FeNiPt<sub>2</sub> (P4/mmm); DFT-r2SCAN; cell volume per atom: 14 Å³/atom
Sc<sub>2</sub>IrO<sub>6</sub> (P4<sub>2</sub>/mnm); DFT-r2SCAN; cell volume per atom: 12 Å³/atom
Au<sub>3</sub>Pb<sub>2</sub> (Fdd2); r2SCAN+rVV10; cell volume per atom: 22 Å³/atom
NaYSe<sub>2</sub> (R-3m); r2SCAN+rVV10; cell volume per atom: 25 Å³/atom
Mg<sub>2</sub>Cu<sub>3</sub>Zn (P6<sub>3</sub>/mmc); r2SCAN+rVV10; cell volume per atom: 14 Å³/atom
Ag4P2S7 (C2/c); r2SCAN+rVV10; cell volume per atom: 21 Å³/atom; vs experiment: volume = 21.02 Å³/atom (diffraction)
Si<sub>24</sub>TeSe<sub>47</sub> (P1); rev-vdW-DF2; cell volume per atom: 28 Å³/atom
lithium metaaluminate (Pna2<sub>1</sub>); DFT-r2SCAN; cell volume per atom: 10 Å³/atom; vs experiment: LiAlO2 (P41212): volume = 10.43 Å³/atom (345 K, diffraction)
Mg<sub>2</sub>HgZnS<sub>4</sub> (I-42m); DFT-HSE06; cell volume per atom: 23 Å³/atom
ScNbN<sub>2</sub> (P6<sub>3</sub>/mmc); DFT-r2SCAN; cell volume per atom: 11 Å³/atom
In<sub>3</sub>PTe<sub>3</sub> (Pmn2<sub>1</sub>); r2SCAN+rVV10; cell volume per atom: 33 Å³/atom
MoCr7 (R-3m); DFT-PBEsol; cell volume per atom: 12 Å³/atom
Y4C3 (Pm-3m), no spin; DFT-r2SCAN; cell volume per atom: 19 Å³/atom
ZrMnPd<sub>6</sub> (P4/mmm); DFT-r2SCAN; cell volume per atom: 15 Å³/atom
LiPa<sub>3</sub>O<sub>8</sub> (C2); DFT-HSE06; cell volume per atom: 13 Å³/atom
potassium digermanate (Cc); r2SCAN+rVV10; cell volume per atom: 16 Å³/atom
AgCuZnSiTe<sub>4</sub> (I-4); r2SCAN+rVV10; cell volume per atom: 28 Å³/atom
ordered Mg<sub>0.25</sub>Zn<sub>0.75</sub>Se (P-43m); r2SCAN+rVV10; cell volume per atom: 23 Å³/atom
ordered Ta<sub>0.5</sub>Nb<sub>0.5</sub>S<sub>2</sub> (Pm); optB86b-vdW; cell volume per atom: 19 Å³/atom
Zr<sub>6</sub>F (R-3), nonmagnetic calculation; DFT-r2SCAN; cell volume per atom: 21 Å³/atom
LiCuGa2Te4 (I-4); r2SCAN+rVV10; cell volume per atom: 28 Å³/atom
Y<sub>17</sub>CoZr<sub>6</sub>O<sub>36</sub> (P1); DFT-r2SCAN; cell volume per atom: 14 Å³/atom
tetragonal Cu2PrSi2 (I4/mmm); DFT-r2SCAN; cell volume per atom: 17 Å³/atom
Hf7NbN8 (Fm-3m); DFT-r2SCAN; cell volume per atom: 12 Å³/atom
Ir<sub>2</sub>HfSi (Pnma); DFT-r2SCAN; cell volume per atom: 15 Å³/atom
AuSn<sub>2</sub> (Pbca); r2SCAN+rVV10; cell volume per atom: 24 Å³/atom; vs experiment: volume = 23.72 Å³/atom (diffraction)
Ag<sub>2</sub>CuSbS<sub>4</sub> (I-42m); DFT-HSE06; cell volume per atom: 23 Å³/atom
Tb<sub>4</sub>HgS<sub>2</sub> (R-3m); DFT-r2SCAN; cell volume per atom: 25 Å³/atom
Ta2NbAlB8 (P6/mmm); DFT-r2SCAN; cell volume per atom: 9 Å³/atom
zinc tungsten oxide (P2/c); r2SCAN+rVV10; cell volume per atom: 11 Å³/atom; vs experiment: volume = 11.07 Å³/atom (293 K, diffraction)
CsLaZnS3 (Cmcm); r2SCAN+rVV10; cell volume per atom: 29 Å³/atom
K<sub>2</sub>CuP<sub>4</sub>O<sub>12</sub> (Cc); DFT-r2SCAN; cell volume per atom: 14 Å³/atom; vs experiment: volume = 13.70 Å³/atom (diffraction)